When BeCo2B2 (Cmmm, orthorhombic) is calculated with r2SCAN, the max. atomic moment is 0.81 μB, the magnetic polarization J is 0.00 T, the absolute spin polarisation at the Fermi level is 0.00 % and the energetic preference for ferromagnetism over the lowest-lying alternative ordering is -17 meV per magnetic atom.
When ordered AlSb0.5As0.5 (P-4m2, tetragonal) is calculated with r2SCAN+rVV10, the calculated density is 4.03 g cm⁻³, the energy relative to competing phases is 37 meV atom⁻¹ and the atomisation energy per atom is 3.72 eV/atom.
When AlInMgS4 (Imma, orthorhombic) is calculated with r2SCAN, the calculated energy band gap is 1.5 eV.
When Ba4CaSb3O12 (Im-3m) is calculated with r2SCAN, for the best-conducting or the mean polarisation, the photon energy at which the imaginary part of the interband dielectric function reaches 1 (highest-conductivity polarization or polarization average) is 4.09 eV and the lowest plasmon resonance energy (max-conductivity or avg. polarization) is 1.01 eV.
When VAlCaSrO6 (F-43m, cubic) is calculated with G0W0 from r2SCAN (with r2SCAN's spin-orbit coupling added), the calculated Eg^dir (G0W0+SOC) is 2.78 eV and the calculated offset of the smallest direct gap above the band gap in G0W0 with SOC is 0.07 eV.
When AlSi2As (R3m, rhombohedral) (temperature: 300) is calculated with PET-OMAD, anharmonic (SCPH), on a structure that the potential relaxed and DFT didn't, the static ω_min in the supercell (SCPH, ML potential, T = 300 K) is 58 cm^-1, the static frequency of the softest cell-doubling mode at 300 K (SCPH, machine-learned potential) is 58 cm^-1, the static ω(Γ) of the lowest optical mode, if IR-active, at T = 300 K (SCPH, MLIP) is 77 cm^-1, the anharmonicity measure σ including zero-point motion at 300 K from SCPH with a machine-learned potential is 0.18, the vibrational contribution to the free energy at 300 K by SCPH with a machine-learned force field (MLFF) is 14.6 meV atom⁻¹ and the dynamical stabilization temperature (SCPH, machine-learned potential) is 0.0 K.
We ran Boltzmann equation in r2SCAN on BiLaO3 (R3c, rhombohedral) (temperature: 300) and found that its directionally averaged lattice contribution to the thermal conductivity at 300 K (DFT, r2SCAN) is 2.53 W/m·K, its lattice contribution to the thermal conductivity along the least conducting axis at 300 K, calculated by solving the BTE with the r²SCAN functional is 2.24 W/m·K, its r2SCAN Boltzmann-transport lattice thermal conductivity anisotropy (highest/lowest direction) at 300 K is 1.19, its mean phonon Γ/ω at 300 K (r2SCAN BTE) is 4.32 % and its proportion of κL due to wave-like phonon tunnelling at 300 K (Boltzmann equation, r2SCAN) is 14.85 %.
We ran r2SCANh on GeWO4 (Pna21, orthorhombic) and found that its calculated energy band gap is 2.1 eV.
We ran r2SCAN on AlAg4Ba (P-6m2, hexagonal) and found that its frequency of the highest optical mode at q = 0 neglecting LO–TO splitting is 213 cm^-1, its lowest optic-mode frequency ω_opt,min is 19 cm^-1 and its in-phase vibration frequency of Ba and its periodic replicas is 77 cm^-1.
When Zr (R-3m) (spin-orbit: if heavy) is calculated with isotropic Eliashberg theory in r2SCAN, the superconducting critical temperature Tc (isotropic Migdal–Eliashberg, r2SCAN, with any spin–orbit coupling correction) is 9.9 K.
We ran r2SCAN on Mg2SrP2 (P-3m1, trigonal) (temperature: 300) and found that its phonon thermal conductivity along the c axis at 300 K from r2SCAN Boltzmann transport calculations is 6.36 W/m·K.
When LiCuO2 (C2/m) (temperature: 300) is calculated with r2SCAN+U, the r²SCAN+U Boltzmann transport lattice thermal conductivity κ_lat along [001] at 300 K is 6.16 W/m·K.
When a (20-21)-oriented TiZrSc surface (P-6m2, hexagonal) is calculated with r2SCAN+rVV10, the γ_surf is 1.8 J m⁻².
We ran r2SCAN+U on SnCr2O6 (P42/mnm, tetragonal) and found that its formation energy per atom is -2.0 eV/atom.
We ran AMSET without the carriers' screening of phonons (r2SCAN's bands fitted to HSE06's, with spin-orbit coupling) on SnPbTe2 (R-3m, rhombohedral) and found that its ratio of POP to total scattering rate for electrons in the pristine crystal at T = 900 K is 93 %, its ratio of the maximum n-type power factor along the best axis to the worst-axis power factor at the same carrier concentration (AMSET, 900 K) is 1.0, its AMSET-calculated best-axis power factor (PF) at 900 K, maximized over electron concentration is 36.4 μW/(cm K²), its electrical conductivity at an electron concentration of 10¹⁹ cm⁻³ and 900 K (AMSET) is 502 S/cm and its μn from AMSET at 900 K and 10¹⁹ electrons/cm³ is 167 cm²/Vs.
We ran PBEsol on Al2NiZr3N (Fd-3m, cubic) and found that its modulus of rigidity (G) is 110 GPa and its Young's modulus of elasticity is 269 GPa.
We ran Meep, on r2SCAN with the gap of HSE06 on orthorhombic PdSe2 (Pbca) and found that its WGP extinction ratio at 248 nm is 27.1 dB and its pass-axis transmittance of the wire grid at 248 nm is 45 %.
We ran HSE06 on WSeS (Pm) and found that its calculated minimum direct band gap is 2.03 eV. In experiments on WSeS (alloy, P63/mmc), the optical gap is 1.77 eV (1 layer, micro-photoluminescence peak).
We ran HSE06+D3 on MgH2 (Cmce) and found that its atomic volume is 10 Å³/atom. When MgH2 (P42/mnm) is measured, the volume is 10.27 Å³/atom (diffraction).
We ran r2SCAN on Sc2CO (R-3m, rhombohedral) and found that its formation energy per atom is -2.1 eV/atom.
We ran r2SCAN on Rh2OsReHf4 (P4/mmm, tetragonal) and found that its atomic volume is 17 Å³/atom.
We ran r2SCAN on MoWMgN4 (R3m, rhombohedral) (temperature: 300) and found that its largest eigenvalue of κ_lat (r2SCAN, phonon BTE, T = 300 K) is 100.18 W/m·K, its κL (avg., isotopically pure, 300 K, r2SCAN-BTE) is 91.54 W/m·K, its 4ph scattering rate Γ_4ph normalised by the total rate for heat-carrying modes at 300 K (BTE with r2SCAN force constants) is 1.6 %, its mean free path above which phonons carry half of the heat at 300 K (Boltzmann transport, r²SCAN) is 129.7 nm, its r2SCAN-BTE κl ∥ a at 300 K is 100.18 W/m·K and its κL along b at 300 K (r2SCAN, phonon BTE) is 100.18 W/m·K.
When ordered In0.5Ga0.5Se (R3m, rhombohedral) (carriers: electrons, per-atom: 0.05) is calculated with r2SCAN, the r2SCAN superconducting transition temperature at a doping of 0.05 electrons per atom is 7.7 K, the superconducting critical temperature Tc at an electron doping of 0.05 per atom (anisotropic theory, r2SCAN) is 7.8 K, the r2SCAN λep at 0.05 e⁻/atom doping is 1.19 and the logarithmic average phonon frequency ω_log at a doping of 0.05 electrons per atom in r2SCAN is 7.2 meV.
When La2PbTe4 (I-42d, tetragonal) is calculated with r2SCAN, the net magnetic moment μ is 0.0 μ_B/atom.